Computed values

AgCo₂Cu₂In (space group #187)
functional: optB88-vdW
net magnetic moment μ: 0.45 μ_B/atom

TiTa4Fe5 (space group P4/mmm), +2.4% biaxial strain in the (001) plane
functional: mBEEF
remark: doubtful
net magnetic moment μ: 0.43 μ_B/atom

Ce₂In₈Pd (space group #123), under uniaxial strain of +3% in the [100] direction, other dimensions fixed
functional: PBEsol
net magnetic moment μ: 0.12 μ_B/atom

Ba₂MnO₆U (space group #225)
functional: PBEsol
net magnetic moment μ: 0.50 μ_B/atom

LiFeI4 (space group P2/m), spins ferromagnetic
functional: optB88-vdW+SOC
net magnetic moment μ: 0.70 μ_B/atom

Cs₂I₆Mn (space group #225)
functional: MS1
net magnetic moment μ: 0.33 μ_B/atom

Au₆CoLiMn (space group #8)
functional: PBEsol
net magnetic moment μ: 0.66 μ_B/atom

Br₂Ce₂Ge (space group #164)
functional: MS0
net magnetic moment μ: 0.40 μ_B/atom

Mn5Fe2Pd7 (space group P4/mmm)
functional: HSE06
remark: not the ground state; doubtful: the cell isn't fully relaxed
net magnetic moment μ: 2.24 μ_B/atom

CoFe₂ (space group #164), (0001) in-plane biaxial strain of -2.4%
functional: TM
net magnetic moment μ: 2.28 μ_B/atom

Mn2PdNiSb2 (space group R3m)
functional: WC
net magnetic moment μ: 1.34 μ_B/atom

CoTa₇ (space group #139)
functional: vdW-DF2
net magnetic moment μ: 0.05 μ_B/atom

MnPb₄Se₂Te₃ (space group #107)
functional: TASK
remark: not the ground state
net magnetic moment μ: 0.50 μ_B/atom

Co₄NbRu (space group #216), (111) in-plane biaxial strain of +0.75%
functional: rSCAN
net magnetic moment μ: 1.21 μ_B/atom

chromium ditelluride (CrTe₂) (space group #58)
functional: PBEsol
remark: not the ground state
net magnetic moment μ: 0.00 μ_B/atom
lab value: CrTe2 (P-3m1): saturation moment per atom 0.5667 μB

MnCr6Al5 (space group Cmmm)
functional: PBEsol
remark: doubtful
net magnetic moment μ: 1.06 μ_B/atom

Fe6CN2 (space group P-31m), at 15 GPa
functional: PBEsol+SOC
net magnetic moment μ: 0.82 μ_B/atom

Se₈Sn₃V (space group #164)
functional: r2SCAN
net magnetic moment μ: 0.12 μ_B/atom

cubic perovskite TlNiF3 (space group Pm-3m), +2% biaxial strain in the (110) plane
functional: MS1
net magnetic moment μ: 0.00 μ_B/atom
lab value: unstrained TlNiF3 (6H, P63/mmc): saturation moment per atom 0.084 μB (77 K)

Fe₂Hf (space group #227)
functional: HISS
net magnetic moment μ: 1.33 μ_B/atom
lab value: saturation moment per atom 0.973 μB (MgCu2 type)

NiZrO3 (space group R-3), on the lattice of NiTiO3
functional: GAM
net magnetic moment μ: 0.40 μ_B/atom

GeMn₃ (space group #194), pressurized to 4 GPa
functional: SOGGA
net magnetic moment μ: 1.07 μ_B/atom
lab value: GeMn3 (D0_22, I4/mmm) at ambient pressure: saturation moment per atom 0.23 μB (298 K, composition Mn3.4Ge)

CoCu₂Sc₃ (space group #123)
functional: r2SCAN
net magnetic moment μ: 0.06 μ_B/atom

BiNiO₄ (space group #109)
functional: HSE06
net magnetic moment μ: 0.17 μ_B/atom